Simulation summary

According to HSE06+D3(BJ), VS3 in #2 (+3% shear strain between [100] and [010]) has a largest local spin magnetic moment μ_spin of 1.184 μB, a strain-induced change in total energy of 1.779 meV per atom and a τ_shear of 1.130 GPa.
At the HSE06+D3(BJ) level, C10H2CuF12O4 in #2 (at 3 GPa) shows a largest local spin magnetic moment μ_spin of 0.717 μB.
At the HSE06 level, Ni4Mo3WO16 in C2 shows a largest local spin magnetic moment μ_spin of 1.720 μB.
According to PBEsol, TiMnO3 in R3c (-2.4% biaxial strain in the (0001) plane) has a largest local spin magnetic moment μ_spin of 3.930 μB, a strain-induced change in total energy of 11.32 meV per atom and an average in-plane stress (tensile positive) of -6.848 GPa. Experimentally, unstrained TiMnO3 (R3c) has an ordered moment of 3.9 μB (for Mn, 2 K, neutron diffraction).
According to r2SCAN+rVV10, 2H-cesium nickel fluoride (spins alternating (0001) planes) has a largest local spin magnetic moment μ_spin of 1.735 μB and an energy with respect to the ferromagnetically initialized state of 8.68 meV per Ni atom. When CsNiF3 (P63/mmc) is measured, the ordered moment is 2.26 μB (for Ni, neutron diffraction).
According to HSE06, MnGe4Se5 in #71 has a largest local spin magnetic moment μ_spin of 4.514 μB.
According to PBEsol, A15 vanadium-gallium (spins ferromagnetic) (remark: doubtful) has a largest local spin magnetic moment μ_spin of 0.001 μB and a spin polarisation in the vicinity of the Fermi level of -1.94 %.
At the r2SCAN+SOC level, Sr2FeTaO6 in #123 (remark: doubtful: the k-mesh, or the interpolation on it, may be too coarse) shows a largest local spin magnetic moment μ_spin of 3.993 μB.
At the rVV10 level, FeTeMoO6 in #18 (remark: not the ground state) shows a largest local spin magnetic moment μ_spin of 3.438 μB.
At the LDA level, TiMn2Pt in #123 (spins parallel) shows a largest local spin magnetic moment μ_spin of 1.821 μB.
According to PBE0-1/3, Mg4VO5 in I4/m (spins parallel) has a largest local spin magnetic moment μ_spin of 2.646 μB.
At the SCAN level, CuAu-I-type PtMn shows a largest local spin magnetic moment μ_spin of 3.862 μB. As measured, it has an ordered moment of 4.3 μB (for Mn, neutron diffraction).
According to OFR2, Au2Co2TeO6 in #12 has a largest local spin magnetic moment μ_spin of 2.590 μB.
At the HSE06 level, EuCuSCl in #129 shows a largest local spin magnetic moment μ_spin of 6.714 μB.
At the MS1 level, HgMn6Te7 in #119 shows a largest local spin magnetic moment μ_spin of 4.500 μB.
At the WC level, Cd2MnPN4 in #42 shows a largest local spin magnetic moment μ_spin of 3.571 μB.
According to LDA, YFe4Cu3O12 in #204 (spins parallel) has a largest local spin magnetic moment μ_spin of 1.374 μB.
According to r2SCAN, CuRhF6 in #163 has a largest local spin magnetic moment μ_spin of 0.937 μB.
According to HSE06, InFe5S8 in #12 (remark: doubtful) has a largest local spin magnetic moment μ_spin of 1.210 μB.
According to N12, SrRuTeO6 in #149 has a largest local spin magnetic moment μ_spin of 1.414 μB.
According to r2SCAN, Sn2MnSe3S3 in Cm has a largest local spin magnetic moment μ_spin of 3.358 μB.
At the rVV10 level, MnC18N5H16O4 in #2 shows a largest local spin magnetic moment μ_spin of 3.193 μB.
According to HSE06, Ba3CaIr2O8 in P-3m1 has a largest local spin magnetic moment μ_spin of 0.548 μB.
At the HSEsol level, ZrRuCoAl in #216 (on the lattice of ZrRuCoGa) shows a largest local spin magnetic moment μ_spin of 0.001 μB.